DFT results

fluorite-type CoSi2 (space group Fm-3m), -1% uniaxial strain along [111] / GGA-PBE (remark: without LO-TO splitting) / top zone-centre optical mode 340 1/cm
Mg1 Se3 Te3 Zn5 (space group P3m1), strained +1.12% in shear between [11-20] and [0001] / GGA-PBEsol (remark: without LO-TO splitting) / top zone-centre optical mode 282 1/cm
Pb2ZrSnO6 (space group P4mm) / MACE-MPA-0 (machine-learned potential) (remark: without LO-TO splitting) / top zone-centre optical mode 683 1/cm
CaHgBi (space group F-43m), on the lattice of CaAuBi / r²SCAN (remark: without LO-TO splitting) / top zone-centre optical mode 180 1/cm
B3 N4 Sc1 (space group P3m1) / GGA-PBEsol (remark: without LO-TO splitting) / top zone-centre optical mode 1133 1/cm
Al1 Co1 Cu1 Ni1 (space group I-4m2) / SevenNet-l3i5 (machine-learned potential) (remark: without LO-TO splitting) / top zone-centre optical mode 326 1/cm
Ge1 Ni1 Pt2 (space group Pmn2_1) / PET-OMat-S (machine-learned potential) (remark: without LO-TO splitting) / top zone-centre optical mode 223 1/cm
Ge1 Pb2 Sn1 (space group P3m1) / GGA-PBE (remark: without LO-TO splitting) / top zone-centre optical mode 188 1/cm
HgZn3S4 (space group P3m1), +0.75% biaxial strain in the (0001) plane / GGA-PBE (remark: without LO-TO splitting) / top zone-centre optical mode 319 1/cm
fluorite MgF2 (space group Fm-3m) / GGA-PBE (remark: without LO-TO splitting) / top zone-centre optical mode 382 1/cm [experiment: MgF2 (rutile, P42/mnm): highest zone-centre phonon 511.2 cm⁻¹ (single crystal, 300 K, Raman spectroscopy)]
Mg1 O3 Zn2 (space group Imm2), +2.4% strain along the [001] axis, no transverse cell relaxation / GGA-PBEsol (remark: without LO-TO splitting) / top zone-centre optical mode 514 1/cm
Sc2InN3 (space group I4/mmm) / GGA-PBEsol (remark: without LO-TO splitting) / top zone-centre optical mode 575 1/cm
Bi2O2Se (space group I4/mmm), +0.75% uniaxial strain along [001] / PET-OMat-S (machine-learned potential) (remark: without LO-TO splitting) / top zone-centre optical mode 414 1/cm
Mo1 S4 Ta1 (space group P-6m2), (0001) plane strained biaxially by -0.5% / PBE+D3(BJ) (remark: without LO-TO splitting) / top zone-centre optical mode 450 1/cm
N2 V1 Zr1 (space group R-3m) / PET-OMat-S (machine-learned potential) (remark: without LO-TO splitting) / top zone-centre optical mode 561 1/cm
Al3 Bi1 O6 (space group R3) / GGA-PBE (remark: without LO-TO splitting) / top zone-centre optical mode 712 1/cm
Ge3 Si1 (space group P3m1), (0001) biaxial strain, ε_∥ = +1.5%, ε_⊥ = 0 / r²SCAN (remark: without LO-TO splitting) / top zone-centre optical mode 397 1/cm
As3 Ga2 In1 (space group Imm2), +3% axial strain in the [001] direction / GGA-PBE (remark: without LO-TO splitting) / top zone-centre optical mode 242 1/cm
Cu5 Pt3 (space group P-6m2) / SevenNet-0 (machine-learned potential) (remark: without LO-TO splitting) / top zone-centre optical mode 257 1/cm
Hf1 O4 Zr1 (space group I-4m2), in the unit cell of ZrTiO4 / GGA-PBEsol (remark: without LO-TO splitting) / top zone-centre optical mode 744 1/cm
In3 P2 Sb1 (space group I-4m2), (110) plane strained biaxially by -1.5% / WC (remark: without LO-TO splitting) / top zone-centre optical mode 306 1/cm [experiment: In3 P2 Sb1 (alloy, F-43m): highest zone-centre phonon 295 cm⁻¹ (film, room-temperature Raman scattering)]
K1 Nb1 O3 (space group P4mm), -2.25% strain along the [110] axis, no transverse cell relaxation / r²SCAN (remark: without LO-TO splitting) / top zone-centre optical mode 632 1/cm [experiment: unstrained K1 Nb1 O3 (orthorhombic perovskite, Amm2): highest zone-centre phonon 601 cm⁻¹ (ceramic, Raman)]
Au1 Cu1 Nb2 Si4 (space group P-4m2) / PET-MAD-S 1.6 (machine-learned potential) (remark: without LO-TO splitting) / top zone-centre optical mode 358 1/cm
Cd3SSeTe (space group Cm) / PET-OMAD-S (machine-learned potential) (remark: without LO-TO splitting) / top zone-centre optical mode 265 1/cm